formula; symmetry; system; observed; functional; remark; result
SnSSe; -; two-dimensional (2D) nanosheet; -; PBEsol; doubtful; electron affinity (EA) 5.76 eV
BiMn2ScO6; R3; -2.4% biaxial strain in the (0001) plane, other dimensions held; -; PBE; doubtful; strain energy per atom 18.30 meV per atom
AlTaO4; P-4m2; -; AlTaO4 (C2/m): volume = 11.73 Å³/atom (diffraction); optB88-vdW; -; volume 9.9 Å^3/atom
Pb2TiNbO6; Amm2, #38; -; -; optB86b-vdW; doubtful: it includes the strain energy of another functional's geometry; ΔH_f -2.36 eV/atom